compound & space group & system & functional & remark & result \\
\hline
Zr3InH2 & Ama2 & - & DFT-r2SCAN & - & net magnetic moment 0.24 μB/atom \\
Sc2Co2Ni15 & R-3m & - & DFT-r2SCAN & - & volume 11.8 Å³/atom \\
CuBS2 & I-42d & - & AMSET without the carriers' screening of phonons (r²SCAN's bands fitted to HSE06's, with spin-orbit coupling) & - & mobility of electrons at 900 K by AMSET 85 cm²/(V s); peak power factor with electrons at 900 K by AMSET 29.6 μW/(cm K²); Seebeck coefficient with 10¹⁹ electrons per cm³ at 900 K by AMSET -342 μV/K; peak figure of merit with electrons at 900 K for an assumed lattice 0.96; mobility of electrons at 900 K by AMSET along the second-best axis 93 cm²/(V s); rate at which polar phonons scatter electrons in the pure crystal at 900 K 43.2 per ps \\
Sr3NiOs2O9 & P-3m1 & - & DFT-r2SCAN & - & calculated band gap 1.24 eV \\
Y3Rh4Hg (10-11) & R-3m & - & DFT-PBEsol & - & work function 3.73 eV \\
ordered CdTe0.75Se0.25 & P-43m & - & phonons at Γ and the response to a field (r²SCAN+rVV10) & - & static permittivity, as AMSET was given it 10.5; polar phonon's effective energy 22 meV \\
Sn2Te3 & Pnma & - & HSE06+D3 & - & formation energy -0.20 eV/atom \\
Pd13Te2 & C2/m & - & r²SCAN, from the optical spectrum & - & plasma energy of the free electrons 3.50 eV \\
CsTbTe4 & P4/nbm & - & Boltzmann equation in the hybrid HSE06 & - & share of the lattice thermal conductivity that is tunnelling between modes at 300 K by the Boltzmann equation in HSE06 8.82 %; ratio of the best direction's lattice thermal conductivity to the worst's at 300 K by the Boltzmann equation in HSE06 2.91; lattice thermal conductivity in its worst direction at 300 K by the Boltzmann equation in HSE06 0.42 W/(m K); mean width of the phonons, as a share of their frequency, in HSE06 at 300 K 2.7 %; mean lattice thermal conductivity in HSE06 at 300 K 0.956 W/(m K) \\
Bi2Ru2O7 & Fd-3m & - & r²SCAN+DMFT at 600 K & - & resistivity's change with a tenth of the assumed scattering rate 27 %; paramagnet's electronic thermal conductivity at 600 K by DMFT 7.5 W/(m K) \\
rock-salt ThN & Fm-3m & - & Eliashberg theory (on r²SCAN's linear response, with PBEsol's spin-orbit correction) & - & coherence length without defects in r2SCAN, with any correction for spin-orbit coupling 67 nm; product of λ and the phonons' mean square energy in r2SCAN, with any correction for spin-orbit coupling 567 meV²; logarithmic mean energy of the phonons that couple in r2SCAN, with any correction for spin-orbit coupling 20.6 meV \\
BaFe2As2 (001) & I4/mmm & - & DFT-r2SCAN & - & surface energy 0.67 J/m2 \\
In3PS3 & Cm & - & r²SCAN+rVV10 & - & formation energy -0.59 eV/atom \\
MnFe4SiB2 & I4/mcm & - & DFT-r2SCAN & - & volume 9.9 Å³/atom \\
YInTe3 & R3m & - & r²SCAN+rVV10 & - & formation energy -1.03 eV/atom \\
CoCrO4 & Cmcm & - & HSE06, on the structure from r²SCAN+U, of the electrons alone, at long wavelengths & - & refractive index 2.145; birefringence 0.206 \\
Cu2CdSiTe2S2 & C2 & temperature: 300, mass of: Cd, mass: 65.0 & Boltzmann equation in the hybrid HSE06, with Cd's mass set to 65 & - & mean lattice thermal conductivity at 300 K by the Boltzmann equation in HSE06, with one element's mass changed 3.64 W/(m K); lattice thermal conductivity in its best direction at 300 K by the Boltzmann equation in HSE06, with one element's mass changed 3.80 W/(m K); lattice thermal conductivity in its worst direction at 300 K by the Boltzmann equation in HSE06, with one element's mass changed 3.36 W/(m K); ratio of the best direction's lattice thermal conductivity to the worst's at 300 K by the Boltzmann equation in HSE06, with one element's mass changed 1.13; mean lattice thermal conductivity with one isotope of each element at 300 K by the Boltzmann equation in HSE06, with one element's mass changed 3.68 W/(m K); mean width of the phonons, as a share of their frequency, at 300 K by the Boltzmann equation in HSE06, with one element's mass changed 3.17 % \\
ordered Mg0.8Zn0.2Se & R3m & - & the Wannier-Mott model (on r²SCAN's masses and permittivity) & by the Wannier-Mott model & calculated binding energy of the exciton that the optical gap counts 0.09 eV \\
La3RhSn & Pnma & - & DFT-r2SCAN & - & volume 32.8 Å³/atom \\
Gd3Y13O24 & P1 & - & DFT-r2SCAN & - & formation energy -3.84 eV/atom \\
Zr2TiSi2 & P4/mbm & - & DFT-r2SCAN & - & net magnetic moment 0.00 μB/atom \\
Th3SnC & Cmcm & - & DFT-r2SCAN & - & plasma energy in r2SCAN 3.04 eV; resistivity at 300 K of a square wire 8 nm wide in r2SCAN 48.1 μΩ cm; phonon-limited resistivity at 77 K by Ziman's formula in r2SCAN 12.81 μΩ cm; Drude lifetime of the electrons at 300 K in r2SCAN 8.2 fs; rise of the phonon-limited resistivity with temperature at 300 K 0.354 % per K; ratio of the highest to the lowest resistivity by direction in r2SCAN 3.42 \\
LiNi2H3P4O14 & Cc & - & r²SCAN+U & - & bulk modulus 65 GPa \\
Ba2V2O7 & P-1 & - & DFT-r2SCAN & - & volume 16.4 Å³/atom \\
LaIrAs & I41md & - & r²SCAN+rVV10 & - & shear modulus 37 GPa; Young's modulus 102 GPa \\
La4SbTe2 & I-42d & pH: 7 & a Pourbaix diagram (r²SCAN+rVV10, with tabulated energies of ions and oxides) & - & driving force to decompose in water at pH 7 and 1.23 V 5.89 eV per atom; share of its atoms other than O and H that dissolve or leave as gas at pH 7 and 1.23 V 100 %; volume of the solids with oxygen that it turns into at pH 7 and 1.23 V, over its own 0.0 \\
Ba3Mo2O9 & C2/c & - & HSEsol, of the electrons alone, at long wavelengths & - & refractive index 2.093; birefringence 0.119 \\
Li2Co3NbO8 (10-10) & P63mc & spin-unpolarized & r²SCAN+U & - & ionization energy 5.26 eV \\
Ba5Ga2Bi & I4/mcm & - & DFT-r2SCAN & - & calculated band gap 0.00 eV \\
AlB & R-3m & - & DFT-r2SCAN & - & phonon-limited resistivity at 300 K 4.2 μΩ cm \\
SrZrP2 & R-3m & - & DFT-r2SCAN & - & free path beyond which half of the heat is carried at 600 K by the Boltzmann equation in r2SCAN 13.0 nm; share of the heat-carrying phonons' scattering that is by four-phonon collisions at 600 K by the Boltzmann equation in r2SCAN 11.0 % \\
Sc4Ge3 (211) & I-43d & - & DFT-r2SCAN & - & surface energy 1.50 J/m2 \\